At the TASK level, SrPS4 (P-1) shows a hole mass (harmonic mean over directions) of 0.808 m_e.
At the TM level, tetragonal CTe₂ (P4₂/mnm, tetragonal) shows a hole mass (harmonic mean over directions) of 0.536 m_e.
At the HSE06+D3 level, C3BrN (P21/m) (at 8 GPa) (remark: doubtful) shows a hole mass (harmonic mean over directions) of 0.890 m_e.
According to non-SCC DFTB+LJ (tight binding), 3R-MoS2 (R3m) (+4.5% shear strain between [1-100] and [0001]) has a hole mass (harmonic mean over directions) of 0.741 m_e. When unstrained MoS2 (2H, P63/mmc) is measured, the hole mass is 0.8 m_e (in the basal plane, 20 K, ARPES).